DFT-PBEsol predicts that Al2GaAs2Sb (#119) has a lattice parameter a of 4.132 Å, a c-axis lattice parameter of 17.51 Å, a calculated density of 4.392 g/cm3 and a mean nearest-neighbour distance of 2.507 Å.
SevenNet-0 (machine-learned potential) predicts that CrB-type CaSi (Cmcm) has a volume per atom of 23.7 Å^3/atom. Experiment gives it a volume of 24.22 Å³/atom (diffraction).
DFT (LDA) predicts that AuCs2SbCl6 (#225) (remark: doubtful: the gap is so narrow that the bands may be crossed or inverted) has a calculated E_g of 0.06 eV.
DFT-r2SCAN gives rock-salt zinc telluride (#225) a heat of formation of -0.23 eV atom⁻¹. Measurements on ZnTe (zincblende (B3), F-43m) find a formation enthalpy of -120 kJ/mol (298 K).
DFT-PBE predicts that NiMo (Pm-3m) has a volume per atom of 13.4 Å^3/atom.
DFT-PBEsol gives hexagonal niobium diboride a θ_D from elastic constants of 885.4 K. When it is measured, the Debye temperature is 846 K (polycrystal, calorimetric, low-temperature specific heat).
SevenNet-0 (machine-learned potential) gives Hf2CP (#164) a bulk modulus B_0 of 165 GPa.
rev-vdW-DF2 predicts that Ga2AlBN4 (P-42m) has an orientationally averaged effective hole mass (harmonic average) of 0.600 mₑ.
DFT-r2SCAN predicts that TiSiC2 (R3m) (+1.5% biaxial strain in the (0001) plane, other dimensions held) has a calculated E_g of 1.58 eV.
DFT-PBEsol gives ordered Mg0.5Zn0.5O (#115) a C13 of 119.2 GPa, a C33 of 148.6 GPa, a C44 of 69.51 GPa, a ν (Hill average) of 0.357, a v_L (polycrystal) of 6.642 km/s and a polycrystalline transverse sound velocity of 3.136 km/s.
DFT-PBEsol predicts that ordered AlP0.5As0.5 (#115) ((001)-plane biaxial strain: +2%) has a lattice parameter a of 4.019 Å, a c-axis lattice parameter of 5.453 Å, a calculated density of 3.013 g/cm3, a mean nearest-neighbour distance of 2.415 Å, a shortest center-to-vertex distance in the As coordination polyhedron of 2.457 Å and a largest As–ligand distance in the first coordination shell of 2.457 Å.
DFT-PBEsol predicts that B2 CuSc (lattice fixed to that of ScPt) has an electron-phonon resistivity at 300 K of 25.8 μΩ-cm.